Computed values

hybrid DFT (HSE06) predicts that HfNbO4 (I41md) (remark: doubtful: the run may have ended in a false, metastable or unconverged electronic or spin state; without LO-TO splitting) has a highest zone-center phonon frequency of 769 cm⁻¹. DFT-PBEsol predicts that rhombohedral YZrPSe (R3m) has a resistivity times mean free path, ρλ (mean over directions) of 41.19 10⁻¹⁶ Ω m², a resistivity times mean free path, ρλ (in the basal plane) of 33.63 10⁻¹⁶ Ω m², a resistivity times mean free path, ρλ (along c) of 74.76 10⁻¹⁶ Ω m², a Poisson's ratio (Hill average) of 0.268, a longitudinal speed of sound in a polycrystal of 5.574 km/s and a transverse speed of sound in a polycrystal of 3.138 km/s. DFT (r2SCAN) gives Y4Te3S4 (C2/m) (+2.4% shear strain between [100] and [010]) a lowest optical phonon at the zone centre (negative if imaginary) of 14.24 cm⁻¹, a mean electronic relative permittivity of 7.442 and a long-wavelength refractive index (mean over directions) of 2.728. HISS predicts that monoclinic Hg$_5$S$_2$SeTe$_2$ (C2/m) has a volume of 24.8 Å³ per atom. SevenNet-0 (machine-learned potential) predicts that ScInN (R-3m) has a bulk modulus of 40 GPa. optB88-vdW gives trigonal HfPtS$_4$ (P$\bar{3}$m1) (under biaxial strain of -1% in the (0001) plane) (remark: without LO-TO splitting) a highest zone-center phonon frequency of 337 cm⁻¹. rev-vdW-DF2 predicts that tetragonal BaScNi$_2$Si$_2$ (P4mm) has a volume of 19.9 Å³ per atom. r2SCAN+D3(BJ)-ATM gives CsAuF6 (R-3) a static dielectric constant of 4.3. DFT-PBEsol predicts that monoclinic Li$_5$InO$_4$ (C2/m) has a mean electron effective mass of 0.52 electron masses. M11 gives orthorhombic GaAl$_2$Bi$_3$ (Imm2) (fixed GaAl$_2$Sb$_3$ cell) a computed smallest direct gap of 3.685 eV. MS-B86bl gives monoclinic InGa$_3$N$_3$As (Cm) (remark: doubtful: it includes the strain energy of another functional's geometry) a formation energy of 0.08 eV per atom. DFT-PBEsol gives rhombohedral SnZrCl$_6$ (R$\bar{3}$) (-0.8% uniaxial strain parallel to [0001]) a volume of 27.3 Å³ per atom. DFT-PBEsol predicts that orthorhombic AgCu$_2$Bi (Pmmn) has a formation energy of 0.17 eV per atom. DFT-PBEsol gives tetragonal Sc$_3$Ru$_2$Ni (P4/mmm) a resistivity times mean free path, ρλ (in the basal plane) of 15.85 10⁻¹⁶ Ω m², a resistivity times mean free path, ρλ (along c) of 13.07 10⁻¹⁶ Ω m², a Poisson's ratio (Hill average) of 0.309, a longitudinal speed of sound in a polycrystal of 5.669 km/s, a transverse speed of sound in a polycrystal of 2.979 km/s and an elastic Debye temperature of 396.4 K. SCAN predicts that SrMgAgBi (F-43m) has a volume of 26.9 Å³ per atom. DFT-PBEsol gives rhombohedral Cd$_2$Zn$_3$Se$_3$Te$_2$ (R3m) (under biaxial strain of +1% in the (11$\bar{2}$0) plane) (remark: without LO-TO splitting) a highest zone-center phonon frequency of 223 cm⁻¹. DD-RSH-CAM+SOC predicts that Ag2ZnSiS2Se2 (Fmm2) has a computed smallest direct gap of 2.098 eV. PET-OMat-S+D3(BJ) (machine-learned potential) gives trigonal K$_2$GeH$_6$ (P$\bar{3}$m1) (remark: without LO-TO splitting) a highest zone-center phonon frequency of 1625 cm⁻¹. DFT (LDA) predicts that rhombohedral Ag$_2$SnGeBr$_6$ (R3) (remark: doubtful) has a hole mass (harmonic mean over directions) of 1.434 m_e. DFT (r2SCAN) gives GeSi3 (Cmcm) (-2.25% biaxial strain in the (001) plane) a longest distance from Si to its first shell of neighbours of 2.379 Å and a strain normal to the (001) plane of 1.157 %. DFT-PBEsol predicts that NaGaGeBrCl5 (P1) has a static dielectric constant of 14.6. PBE0 predicts that shcherbinaite (V$_2$O$_5$) (+3% uniaxial strain parallel to [010]) has a computed smallest direct gap of 4.490 eV. Experiment gives unstrained V2O5 (Pmmn) a smallest direct gap of 2.3 eV (powder, diffuse reflectance). PET-OMat-S (machine-learned potential) predicts that tetragonal Ti$_3$Zn (I4/mmm) has a formation energy of -0.12 eV per atom. PBEsol+SOC gives CdIr2Sn2 (P-3m1) (+3% biaxial strain in the (0001) plane) a density of states within about 0.2 eV of the Fermi level of 0.541 states/eV per atom.